Simulation summary

Task: estimate the SevenNet-l3i5 (machine-learned potential) result for Nb<sub>3</sub>CN<sub>2</sub> in P-6m2 (remark: without LO-TO splitting).
Answer: ω<sub>max</sub>(Γ) 652 cm⁻¹

Task: estimate the DFT (PBE) result for the Au<sub>i</sub><sup>×</sup> defect in Au<sub>2</sub>SrO<sub>4</sub> in I4<sub>1</sub>/a (supercell size: 28 atoms) (remark: doubtful: the moment doesn't fit the electron count, so bands are partly filled on this k-mesh).
Answer: total magnetization of the cell 0.850 μB and highest spin magnetic moment among all atomic sites 0.126 μB

Task: estimate the optB88-vdW result for the Te<sub>Br</sub> defect in NaCl-type sodium bromide (1/16 substitution).
Answer: computed largest eigenvalue gap in the neighborhood of the Fermi level 3.147 eV and computed energy gap between occupied and unoccupied states 0.000 eV
Experimentally, undoped NaBr (Fm-3m) has a band gap of 7.1 eV.

Task: estimate the DFT (PBE) result for the (010) surface of Cr<sub>3</sub>Ti<sub>3</sub>S in Cm (7.6-Å-thick slab) (remark: doubtful).
Answer: mean density of states in a window of roughly ±0.2 eV centred on E<sub>F</sub> 1.140 states/eV per atom

Q: What does hybrid DFT (HSE06) give for SnAlN<sub>2</sub>H in P-6m2?
A: The computed largest eigenvalue gap in the neighborhood of the Fermi level is 1.201 eV and the computed energy gap between occupied and unoccupied states is 1.201 eV.

Task: estimate the DFT (PBE) result for the V<sub>Al</sub><sup>×</sup> defect (site 1 of 2) in ordered In<sub>0.6</sub>Al<sub>0.4</sub>P in Cm (supercell size: 30 atoms).
Answer: average displacement of first-nearest-neighbor atoms away from the defect site 0.015 Å and maximum atomic displacement in the host lattice 0.348 Å

Task: estimate the DFT (PBE) result for the (100) surface of AlGa<sub>2</sub>As<sub>2</sub>Sb in I-4m2 (8.4-Å-thick slab).
Answer: ionization potential 4.79 eV

Task: estimate the DFT (PBE) result for the (100) surface of CoRuV<sub>2</sub>Si<sub>2</sub> in Pmn2<sub>1</sub> (5.5-Å-thick slab).
Answer: surface formation energy 2.61 J/m2

Q: What does PBE+D3(BJ) give for the (10-10) surface of wurtzite cadmium(II) oxide (9.4-Å-thick slab)?
A: The computed band gap is 0.47 eV.
Experimentally, CdO (Fm-3m) has an optical gap of 2.3 eV (undoped).

Q: What does r2SCAN+rVV10 give for Ag3Cu3Sn2 in Pmm2?
A: The mean density of states in a window of roughly ±0.4 eV centred on E<sub>F</sub> is 0.254 states/eV per atom.

Q: What does DFT (PBEsol) give for the (100) surface of SiHfO4 in P4/nbm (10.1 Å film)?
A: The surface formation energy is 0.98 J/m2.

Q: What does DFT (r2SCAN) give for Ga substituting for Si (site 4 of 4) in SnSi4Ge5 in Cm (1 in 12)?
A: The energy of substitution is -0.03 eV.

Task: estimate the PBE+D3(BJ) result for a neutral F interstitial in WMoS4 in P-6m2 (24-atom cell).
Answer: maximum atomic displacement in the host lattice 0.156 Å

Task: estimate the DFT (PBEsol) result for the (11-20) surface of HfTiCN in R3m (6.3-Å-thick slab) (remark: doubtful).
Answer: mean density of states in a window of roughly ±0.2 eV centred on E<sub>F</sub> 0.441 states/eV per atom

Q: What does DFT (PBEsol) give for the (010) surface of B<sub>2</sub>NAs in C2/m (4.0-Å-thick slab)?
A: The computed band gap is 0.00 eV.

Task: estimate the DFT (PBEsol) result for CoIn<sub>2</sub>Na<sub>3</sub>O<sub>6</sub> in C2/m.
Answer: formation enthalpy -1.56 eV atom⁻¹